{"formula": "CsPbBrCl2", "sg": "P4/mmm", "xc": "GW (G₀W₀@LDA)", "computed bandgap energy [eV]": 2.79, "expt.": "CsPbBrCl2 (alloy, Pnma): band gap 2.88 eV"}
{"formula": "hexagonal Ti₃Bi", "sg": "P6₃/mmc", "xc": "HSE06 hybrid DFT", "computed bandgap energy [eV]": 0.00, "expt.": "Ti3Bi (phase not stated): band gap 0 eV (a metal, no gap)"}
{"formula": "orthorhombic BaSi₂", "xc": "rSCAN", "computed bandgap energy [eV]": 0.97, "expt.": "band gap 1.24 eV (diffuse reflectance)"}
{"formula": "InGa2AlO6", "sg": "R3", "case": "+2.4% biaxial strain in the (0001) plane", "xc": "DFT (PBEsol)", "computed bandgap energy [eV]": 2.23}
{"formula": "orthorhombic RbScHf₂O₆", "sg": "Amm2", "xc": "r2SCANh", "computed bandgap energy [eV]": 4.85}
{"formula": "hexagonal NaAuTe", "sg": "P6₃/mmc", "case": "uniaxially strained by +1% along [0001], zero transverse strain", "xc": "B3LYP", "computed bandgap energy [eV]": 0.58}
{"formula": "tetragonal KLiSe", "sg": "P4/nmm", "case": "+0.8% strain applied along the [100] axis", "xc": "HSE06 hybrid DFT", "computed bandgap energy [eV]": 3.62}
{"formula": "Hf₂CSn MAX phase", "xc": "DFT-LDA", "computed bandgap energy [eV]": 0.00}
{"formula": "Hf₂ZrS₆", "case": "2D sheet, isotropic in-plane strain of -2%", "xc": "rev-vdW-DF2", "computed bandgap energy [eV]": 0.91}
{"formula": "orthorhombic ordered PbS₀.₈Se₀.₂", "sg": "Immm", "xc": "r2SCAN meta-GGA", "computed bandgap energy [eV]": 0.74}
{"formula": "corundum-type Ga₂O₃", "case": "-0.5% isotropic strain within the (0001) plane", "xc": "HSE06@PBE", "computed bandgap energy [eV]": 4.06, "expt.": "unstrained Ga2O3 (α, corundum, R-3c): band gap 5.1 eV"}
{"formula": "cubic TiSi₃Ge₄", "sg": "P4̄3m", "xc": "revTPSS", "computed bandgap energy [eV]": 0.36}
{"formula": "cubic ZnS", "case": "-1.5% isotropic strain within the (001) plane", "xc": "HSE06@PBE", "computed bandgap energy [eV]": 3.20, "expt.": "unstrained ZnS (β, F-43m): band gap 3.6 eV (0 K)"}
{"formula": "full-Heusler Co₂FeSi", "xc": "TPSS", "computed bandgap energy [eV]": 0.00}
{"formula": "HfSnO4", "sg": "Cmmm", "xc": "AM05", "computed bandgap energy [eV]": 1.93}
{"formula": "hexagonal In₃PAs₂", "sg": "P6₃mc", "xc": "HSEsol", "computed bandgap energy [eV]": 0.65, "expt.": "In3PAs2 (alloy, F-43m): band gap 0.7 eV (0 K, transmission edge and photoluminescence)"}
{"formula": "trigonal GaAl₂BN₄", "sg": "P3m1", "xc": "HSE06 hybrid DFT", "computed bandgap energy [eV]": 4.64}
{"formula": "CaCuV4O12", "sg": "P-1", "case": "+1.5% biaxial strain in the (001) plane, other dimensions held", "xc": "DFT (PBE)", "computed bandgap energy [eV]": 0.68}
{"formula": "GeBiSbTe₄", "case": "2D sheet", "xc": "DFT (PBEsol)", "computed bandgap energy [eV]": 0.34}
{"formula": "trigonal GaBNP", "sg": "P3m1", "xc": "PBE0", "computed bandgap energy [eV]": 2.16}
{"formula": "trigonal Ti₂Si₃C₅", "sg": "P3m1", "xc": "HSE06 hybrid DFT", "computed bandgap energy [eV]": 1.99}
{"formula": "rhombohedral ordered Sc₀.₅Al₀.₅N", "sg": "R3m", "case": "P = 1.5 GPa", "xc": "DFT (PBE)", "computed bandgap energy [eV]": 3.04}
{"formula": "cubic GdScFe₄", "sg": "F4̄3m", "case": "P = 12 GPa", "xc": "DFT (PBE)", "remark": "not the ground state", "computed bandgap energy [eV]": 0.00}
{"formula": "orthorhombic ScInAlN₃", "sg": "Imm2", "xc": "PW91", "computed bandgap energy [eV]": 1.91}